GGA-PBE gives V4TbGe2 [P4_2/mnm] an atomic volume of 16.7 Å3/atom. MACE-MPA-0 (machine-learned potential) predicts that CuAg5Ni4 [P4/mmm] has an atomic volume of 14.5 Å3/atom. MACE-MPA-0 (machine-learned potential) gives Ti3CoPt2Si3 [P3m1] an atomic volume of 16.5 Å3/atom. GGA-PBEsol predicts that Ru2MnTi [P4/mmm] has an atomic volume of 13.5 Å3/atom. PET-OMat-S (machine-learned potential) gives ZnCdPb2Se4 [Pm] an atomic volume of 32.6 Å3/atom. GGA-PBEsol predicts that RuTa15 [Pm-3m] (at p = 2.5 GPa) has an atomic volume of 17.2 Å3/atom. HSE06 gives AlHg2AuS4 [I-42m] an atomic volume of 23.4 Å3/atom. MACE-MPA-0 (machine-learned potential) predicts that Heusler GaMnCo2 (-1.6% axial strain in the [110] direction) has an atomic volume of 11.8 Å3/atom. SOGGA gives Co3NbGe2 [P6_3/mmc] an atomic volume of 12.2 Å3/atom. WC predicts that B-diniobium pentoxide has an atomic volume of 12.0 Å3/atom. In experiments on it, the volume is 11.91 Å³/atom (diffraction). r2SCAN+D3(BJ) predicts that gold (-2.4% axial strain in the [110] direction) has an atomic volume of 17.2 Å3/atom. Experimentally, unstrained Au (Fm-3m) has a volume of 16.88 Å³/atom (293 K, diffraction). vdW-DF gives stannite Cu2CdSnSe4 [I-42m] an atomic volume of 27.8 Å3/atom. In experiments on it, the volume is 24.26 Å³/atom (diffraction).